DFT results

Mg4HfTa3O10 [P-1], non-spin-polarized / r2SCAN meta-GGA / formation energy: -2.86 eV per atom
ScAl2N3 [Cmc2_1] / HSE06 hybrid DFT / formation energy: -1.58 eV per atom
Cu2TiO4 [P1] / r2SCAN meta-GGA / formation energy: -1.77 eV per atom
MnRu2Se5 [Cmc2_1] / r2SCAN+rVV10 / formation energy: -0.59 eV per atom
NiHfTe [P4/nmm] / r2SCAN+rVV10 / formation energy: -0.43 eV per atom
Bi2GeS5 [P-1] / r2SCAN+rVV10 / formation energy: -0.40 eV per atom
Rh5AuC4 [P-3] / r2SCAN meta-GGA / formation energy: 0.09 eV per atom
Li2CuO2 [Immm] / r2SCAN+U / formation energy: -1.61 eV per atom; vs expt.: formation enthalpy -780.6 kJ/mol (powder, 298 K, HCl solution calorimetry at room temperature)
TiMn3RuP4 [P-1] / r2SCAN+rVV10 / formation energy: -0.71 eV per atom
Fe2PdSb6 [Pnnm] / r2SCAN+rVV10 / formation energy: -0.09 eV per atom
CaPt3P2F2 [C2/m] / r2SCAN meta-GGA / formation energy: -1.84 eV per atom
FeGa2S5 [Pmn2_1] / r2SCAN+rVV10 / formation energy: -0.59 eV per atom